DFT results

DFT-PBEsol gives As_Te (next to 3 Sb and 3 Te) in rhombohedral GeSb₂Te₄ (space group R-3m) (1 in every 16 substituted) a lattice constant a of 4.200 Å, a c-axis length of 39.14 Å, an average distance from the impurity site to the 6 nearest atoms of 2.955 Å and a volume change per atom of -1.327 %. PBEsol+D3 gives an ultrathin sheet of rhombohedral MgIn₂Se₄ (space group R-3m) (layer number N = 1) an EA of 4.48 eV. HSE06@PBE predicts that the (001) surface plane of tetragonal Ge (space group P4₃2₁2) (hydrogen-terminated film, 3.6 Å thick) has a calculated lowest direct band-gap energy E_dir of 3.538 eV. DFT-PBEsol predicts that ZrHfN2 (space group P4/mmm) has a ΔHf of -1.91 eV/atom. SevenNet-l3i5 (machine-learned potential) predicts that Vac_Mo× (next to 3 Se and 3 Te) in trigonal ordered W₀.₅Mo₀.₅Se₀.₅S₀.₅Te (space group P3m1) (relative to the pure elements, supercell of 36 atoms) (remark: doubtful: it includes the strain energy of another functional's geometry) has an E_f of 2.48 eV. r2SCAN+D4 gives the (001) surface of CuS2 (space group Pa-3) (11.6 Å film) a calculated E_gap of 0.00 eV. Experiment gives bulk CuS2 (pyrite, Pa-3) a band gap of 0 eV (a metal, no gap). DFT-PBEsol gives the (10-11) surface plane of trigonal TiO₂ (space group P3₁21) (7.8 Å thick layer) a calculated E_gap of 3.32 eV. Experiment gives bulk TiO2 (anatase, I41/amd) a band gap of 3.2 eV (bulk). DFT-r2SCAN predicts that the (010) surface plane of monoclinic Ti₃CrN₄ (space group C2/m) (7.4 Å thick layer) (remark: doubtful) has a WF of 3.46 eV. DFT-PBE gives the (110) surface plane of tetragonal Mo₂Cr (space group I4/mmm) (4.3 Å thick layer) (remark: doubtful) a mean NN distance of 2.417 Å, a height difference between the highest and lowest nuclei in the film of 2.013 Å and a shortest interatomic distance of 2.417 Å. DFT-PBE gives tetragonal BaSrScNbO₆ (space group P4/nmm) (remark: doubtful) a CBM effective mass of 0.44 m₀. DFT-PBEsol gives zircon-type LuAsO₄ an atomic volume of 12.5 Å3/atom. Measurements on it find a volume of 12.53 Å³/atom (diffraction). BLYP gives the (010) surface plane of orthorhombic Ta₂NbCN₂ (space group Amm2) (4.6 Å thick layer) (remark: doubtful: it includes the strain energy of another functional's geometry) a γ_surf of 2.93 J/m2. HSE06@PBE predicts that an ultrathin sheet of hexagonal InTe (space group P-6m2) (2 ML) has an EA of 3.82 eV. PBE+D3(BJ) gives 1T-SnSe₂ (space group P-3m1) a calculated maximum gap around the Fermi energy of 0.312 eV and a calculated E_gap (HOMO-LUMO) of 0.312 eV. In experiments on SnSe2 (P-3m1), the band gap is 1.0 eV. DFT (LDA) gives a (001)-oriented film of InCl (approximately 9 Å thick, with Au on the outermost In sites) an EA of 4.08 eV. DFT-PBEsol gives cubic AlSb (remark: doubtful) an orientationally averaged electronic relative permittivity εr,∞ of 11.99 and an orientationally averaged refractive index in the long-wavelength limit of 3.462. In the lab, AlSb (F-43m) shows an electronic permittivity of 10 (300 K) and a refractive index of 3.4 (zincblende, at 785 nm). DFT-PBEsol gives CaF2 (space group Pnma) (remark: doubtful: it includes the strain energy of another functional's geometry) a ΔHf of -4.05 eV/atom. In the lab, CaF2 (Fm-3m) shows a formation enthalpy of -1220 kJ/mol, or -4.215 eV/atom (298 K). DFT (LDA) predicts that monoclinic YNbO₄ (space group P2/c) (remark: doubtful: it includes the strain energy of another functional's geometry) has a ΔHf of -3.63 eV/atom. BLYP gives Vac_P× (next to 6 Ag and 3 Ca) in hexagonal CaAgP (space group P-62m) (relative to the pure elements, supercell of 27 atoms) (remark: doubtful: it includes the strain energy of another functional's geometry) an E_f of 1.49 eV. PBE+D3(BJ) gives a sheet of ZrTiSe4 (space group P2/m) (1 layer) a WF of 5.25 eV. vdW-DF-C09 predicts that Vac_Te× (site 3 of 3) in trigonal ordered MoSe₀.₅Te₁.₅ (space group P3m1) (periodic cell with 24 atoms) (remark: doubtful) has a net spin magnetic moment per cell of 0.121 Bohr magnetons and a max. atomic spin moment ms of 0.041 Bohr magnetons. SevenNet-l3i5 (machine-learned potential) gives the (001) surface plane of delta-HfN (11.3 Å thick layer) a γ_surf of 1.46 J/m2. DFT-PBEsol gives N_O (6-fold site) in tetragonal BaZrO₃ (space group I4/mcm) (dopant: N, 16.7%) a net spin magnetic moment per cell of 1 Bohr magnetons and a max. atomic spin moment ms of 0.634 Bohr magnetons. PW91 gives the (110) surface of HgTe (space group F-43m) (4.6 Å film) (remark: doubtful: it includes the strain energy of another functional's geometry) a γ_surf of 0.07 J/m2. DFT-PBEsol gives CuTe2 (space group Pa-3) a density of states within about 0.4 eV of the Fermi energy of 0.613 states/eV per atom. DFT-PBE gives the (001) surface plane of monoclinic IrCoGeSi (space group P2₁) (9.5 Å thick layer) a γ_surf of 1.81 J/m2. DFT-PBE predicts that the (100) surface plane of tetragonal ordered Ge₀.₅Si₀.₅O₂ (space group P-42₁m) (8.7 Å thick layer) has an EA of 5.52 eV. PET-OMAD-S (machine-learned potential) gives Hᵢ× in tetragonal CaZnBiF (space group P4/nmm) (relative to the pure elements, supercell of 32 atoms) an E_f of 0.61 eV. DFT (LDA) predicts that N_Cl× in rhombohedral ordered TiNCl₀.₅Br₀.₅ (space group R3m) (periodic cell with 24 atoms) has a calculated maximum gap around the Fermi energy of 0.952 eV and a calculated E_gap (HOMO-LUMO) of 0.051 eV. DFT-PBE predicts that rhombohedral Ge₂SiN₄ (space group R3m) has a lattice constant a of 5.766 Å and a c-axis length of 14.11 Å. DFT-PBE gives the (11-20) surface plane of trigonal VNbCN (space group P3m1) (8.7 Å thick layer) a WF of 3.54 eV. DFT-PBEsol gives Cs4Hg2TeS3 (space group Pm) (remark: doubtful: the cell and its end members may not have kept one structure) an E_mix (ref. Cs₂HgS₂ and Cs₂HgTe₂, both Pbam) of 9.083 meV/atom.